First-principles data

Compound & Symmetry & System & Method & Remark & Result & measured \\
\hline
Ba$_2$CuO$_3$ & Immm, #71 & biaxial ε$_∥$ = +1.2%, (001) plane & DFT-LDA & - & D(E) averaged from about 0.2 eV below to about 0.2 eV above E$_F$ 0.111 states/eV per atom; strain energy per atom 2.147 meV/atom; average in-plane stress (tensile positive) 2.013 GPa & - \\
Fe3Ge & Fm-3m & - & r2SCAN meta-GGA & - & D(E) averaged from about 0.2 eV below to about 0.2 eV above E$_F$ 0.790 states/eV per atom; average band velocity magnitude at E$_F$ 3.561 10⁵ m/s; spin polarization near E$_F$ -51.62 %; maximum atom-resolved spin moment 2.659 μB & Fe3Ge (Pm-3m): ordered moment = 2.2 μB (for Fe, by magnetisation measurements) \\
LaYP$_2$ & R$\bar{3}$m, #166 & - & DFT-LDA & - & D(E) averaged from about 0.2 eV below to about 0.2 eV above E$_F$ 0.116 states/eV per atom & - \\
TlGeTe$_3$ & P2$_1$/m, #11 & at 2 GPa & r2SCAN meta-GGA & doubtful: the cells may differ in a second way, such as a distortion that only some of them made, so their differences needn't come from the stated change & D(E) averaged from about 0.2 eV below to about 0.2 eV above E$_F$ 0.354 states/eV per atom & - \\